First-principles data

According to PBEsol, Mg2CdZnO4 (R3m) has a volume of 10 Å³/atom.
According to r2SCAN, Sb2TlO4F (C2/m) has a volume of 15 Å³/atom.
Experiment gives unstrained Bi3Ba2 (Immm) a volume of 38.43 Å³/atom (293 K, diffraction). According to MACE-MPA-0 (machine-learned potential), Bi3Ba2 (Immm) (under biaxial strain of -1% in the (001) plane) has a volume of 39 Å³/atom.
According to PBEsol, Co2FeAl (Fm-3m) (-2.4% uniaxial strain along [001]) has a volume of 11 Å³/atom.
According to LDA, Co2SiGe2 (P-3m1) has a volume of 12 Å³/atom.
At the r2SCAN0 level, SnAl4As2Se (I-42m) shows a volume of 24 Å³/atom.
At the PET-OMat-S (machine-learned potential) level, Pd2Nb (Immm) (under biaxial strain of -1% in the (100) plane) shows a volume of 16 Å³/atom.
At the LDA level, RbCsO2 (Imm2) shows a volume of 22 Å³/atom.
According to LDA, Al4SrBaS4Se4 (C222) (external pressure of 4 GPa) has a volume of 23 Å³/atom.
According to AM05, δ-Ni2Al3 has a volume of 14 Å³/atom.
According to r2SCAN+rVV10, W2TaB6 (R-3m) has a volume of 9 Å³/atom.
At the HSE06 level, HgCd2MgSe4 (I-42m) (under biaxial strain of +1.2% in the (001) plane) shows a volume of 29 Å³/atom.
According to PET-OMat-S (machine-learned potential), SrYRu2Si2 (P4mm) has a volume of 22 Å³/atom.
At the r2SCAN-L level, A15 Mo3Sn (Pm-3n) shows a volume of 17 Å³/atom.
According to PBEsol, V4Mo (R-3m) (at 12 GPa) has a volume of 13 Å³/atom.
According to PBEsol, Ba4Mn4Sn3Ge (I4mm) (remark: not the ground state) has a volume of 28 Å³/atom.
According to HSE06, Cu4PtBa (P-6m2) has a volume of 18 Å³/atom.
When unstrained LiTaO3 (R3c) is measured, the volume is 10.57 Å³/atom (293 K, diffraction). At the r2SCAN level, ferroelectric LiTaO3 (R3c) (+3% biaxial strain in the (0001) plane) shows a volume of 11 Å³/atom.
Experiment gives RhZr (Pnma) a volume of 19.66 Å³/atom (diffraction). According to HSE12s, RhZr (Pnma) has a volume of 18 Å³/atom.
According to PBEsol, W3Te4 (P63/m) (-1.5% uniaxial strain along [1-100]) has a volume of 23 Å³/atom.
When unstrained Ag3Sn (Pmmn) is measured, the volume is 18.49 Å³/atom (diffraction). According to HISS, epsilon-Ag3Sn (Pmmn) (-1.5% uniaxial strain along [010]) has a volume of 19 Å³/atom.
According to r2SCAN, RuBaN (P4_2/mmc) has a volume of 21 Å³/atom.
According to revTPSS, OsNbSb (F-43m) has a volume of 20 Å³/atom.
According to SevenNet-0 (machine-learned potential), MgCsN3O6 (R3) has a volume of 15 Å³/atom.
Experiment gives unstrained Mg2Si (Fm-3m) a volume of 21.34 Å³/atom (diffraction). According to SevenNet-0+D3(BJ) (machine-learned potential), antifluorite Mg2Si (under biaxial strain of +2% in the (111) plane) has a volume of 21 Å³/atom.
According to HSE06, NaBZrO4 (I-4) has a volume of 14 Å³/atom.
According to r2SCAN+SOC, Hf4AuGaN2 (P-6m2) has a volume of 16 Å³/atom.
At the vdW-DF-cx level, Bi3In4N (P-43m) shows a volume of 32 Å³/atom.
According to GFN1-xTB (tight binding), Sn3Si2Ge (Imm2) (under biaxial strain of -1% in the (001) plane) has a volume of 27 Å³/atom.
According to r2SCAN, ZrRu2N (Cmmm) has a volume of 14 Å³/atom.
At the HISS level, AlCo2La2 (Immm) shows a volume of 21 Å³/atom.
At the r2SCAN level, Zn7MgSSe7 (P3m1) shows a volume of 23 Å³/atom.